crystal  space group  method  remark  result  expt.
ordered CdSe<sub>0.5</sub>S<sub>0.5</sub>  Pmc2<sub>1</sub>, No. 26  DSH  -  strong optical absorption onset E<sub>onset</sub> at 10 μm⁻¹ 3.348 eV; reflectivity at 589 nm 19.46 %; real refractive index (589 nm) 2.579; k at 589 nm 0.029; real refractive index (193 nm) 2.281; k at 193 nm 1.449  CdSe0.5S0.5 (alloy, P63mc): refractive index 2.35 (film, transmission)
CrPt2Ag  P4/mmm  BEEF-vdW  -  mean density of states in a window of roughly ±0.4 eV centred on E<sub>F</sub> 0.679 states/eV per atom; largest local magnetic moment (spin contribution) 2.533 μ_B  -
Zr<sub>2</sub>ScRu<sub>3</sub>  Immm, No. 71  vdW-DF  -  mean density of states in a window of roughly ±0.2 eV centred on E<sub>F</sub> 0.673 states/eV per atom  -
BaCa<sub>3</sub>Mg<sub>4</sub>Bi<sub>4</sub>H<sub>4</sub>  I4mm, No. 107  PET-OMAD-S (machine-learned potential)  without LO-TO splitting  highest Γ-point phonon frequency 900 cm^-1  -